First-principles data

r2SCANh predicts that ordered Sr₈AgZr₁.₅Ti₅.₅O₂₄ in P1 has a calculated energy gap of 1.19 eV.

an estimate of Ce³⁺'s light (PBEsol ΔSCF and a learned potential's force constants, scaled to measurement) gives Cs2 H6 K1 Lu1 in Fm3̄m an est. Ce(III) 5d-to-4f transition energy in emission of 2.01 eV.

r2SCAN predicts that A15 niobium has an E_form of 0.10 eV atom⁻¹.

r2SCAN+rVV10 predicts that Ga8O11F2 in C2/m has an E_form of -2.18 eV atom⁻¹.

r2SCAN+rVV10 predicts that a Cr1 F24 V5(010) slab in P2 (remark: from the mean of two faces 0.6 eV apart) has a semilocal EA of 7.04 eV and a semilocal ionization energy of 7.50 eV.

r2SCAN gives Hf3GaC2 in P63/mmc a magnetic moment per atom of 0.00 μ_B/atom.

r2SCAN+rVV10 gives As1 La1 Te1 Yb1 in P4/mmm an E_form of -1.79 eV atom⁻¹.

r2SCAN+rVV10 predicts that ordered CsTe₀.₇₅Se₀.₂₅ in Pbam has a calculated Eg (direct) of 1.48 eV.

r2SCAN predicts that BaSrMg2Ta2N6 in Pmmn has a magnetic moment per atom of 0.00 μ_B/atom.

PBEsol gives a Mo2 N1 Zn1(202̄1) slab in P6₃/mmc a surface energy γ of 2.11 J m⁻².

r2SCAN gives the (110) surface of HgZn2Si3As6 in Pna21 a surface energy γ of 0.60 J m⁻².

r2SCAN gives Be2AlCN in P63/mmc a calculated energy gap of 2.53 eV.

HSE06 predicts that Ga3 O6 Sc1 in R3̄ has a calculated energy gap of 5.20 eV.

r2SCAN gives GaIrO3 in R-3 a bulk modulus B0 of 239 GPa.

HSE06 predicts that Mg3Mn(BF4)8 in C2/m has a calculated energy gap of 7.47 eV.

r2SCAN gives Ho1 Ir1 Sb1 in P6̄2m (remark: 4f moments left out) a magnetic moment per atom of 0.00 μ_B/atom.